At the r2SCAN+SOC level, monoclinic tantalum titanium selenide TaTi2Se6 (C2/m, monoclinic) shows an average DOS within approximately ±0.2 eV of the Fermi level of 0.404 states/eV per atom. According to SevenNet-l3i5 (machine-learned potential), trigonal C5CrMo2Si2 (P3m1, trigonal) (remark: doubtful: it relaxed to a cell whose proportions differ from the given one's by over 8%) has a formation energy per atom of 0.26 eV atom⁻¹. According to PBEsol, cubic intermetallic Hf4Ta4Ti7Mn (P-43m, cubic) (remark: without LO-TO splitting) has a highest phonon wavenumber at q = 0 (without LO–TO splitting) of 236 cm^-1. At the SevenNet-0 (machine-learned potential) level, hexagonal gold rhodium selenide AuRhSe2 (P63/mmc, hexagonal) shows a formation energy per atom of -0.28 eV atom⁻¹. At the r2SCAN+D3(BJ) level, Se (Cmcm) shows a volume per atom of 29.3 Å³/atom. In the lab, Se (P21/c) shows a volume of 29.81 Å³/atom (299 K, diffraction). At the HSE06 level, LuIn4 (P21/m) (remark: doubtful: it includes the strain energy of another functional's geometry) shows a formation energy per atom of -0.26 eV atom⁻¹. At the r2SCAN level, triclinic ordered Sc0.4In0.2Ga0.4N (P-1, triclinic) shows a formation energy per atom of -0.89 eV atom⁻¹. According to rSCAN, tetragonal intermetallic MnFePtNi (P4mm, tetragonal) (remark: not the ground state; doubtful: it includes the strain energy of another functional's geometry) has a formation energy per atom of -0.23 eV atom⁻¹. At the rev-vdW-DF2 level, massicot (OPb) (+2% uniaxial strain along [010]) shows a median energy of optical excitations of 4.672 eV, an energy relative to the unstrained structure of 0.485 meV atom⁻¹ and a uniaxial stress (tension positive) of 0.618 GPa. At the LC-ωPBE level, triclinic C6H12N2O4 (P-1, triclinic) (at 2 GPa) shows a computed Eg of 10.39 eV. According to r2SCAN, tetragonal intermetallic Mo4Ru5Al (P4/mmm, tetragonal) has a volume per atom of 14.4 Å³/atom. At the r2SCAN level, Mg2Ge3ZnS6 (P2/m) (on the lattice of Mg2Cd3ZnS6) shows an average DOS within approximately ±0.4 eV of the Fermi level of 0.034 states/eV per atom. At the PBEsol+DMFT level, tetragonal intermetallic LuPt2Ni (P4/mmm, tetragonal) shows a computed Eg of 0.00 eV. According to r2SCAN, Ge5Si4C (Imm2) has an average DOS within approximately ±0.2 eV of the Fermi level of 0.058 states/eV per atom. According to r2SCAN, Zr2Cu3AgSn4 (C222) has a theoretical density of 8.077 g/cm^3, an average nearest-neighbor distance of 2.700 angstrom, an a-axis length of 5.614 angstrom, a lattice parameter b of 12.48 angstrom, a cell parameter along the c axis of 5.608 angstrom and a ⟨dNN⟩ (Sn site, 5-fold coordination) of 2.664 angstrom. According to PET-OMAD-S (machine-learned potential), hexagonal intermetallic SrAl2 (P6/mmm, hexagonal) (remark: doubtful: it relaxed to a cell whose proportions differ from the given one's by over 8%) has a volume per atom of 26.5 Å³/atom.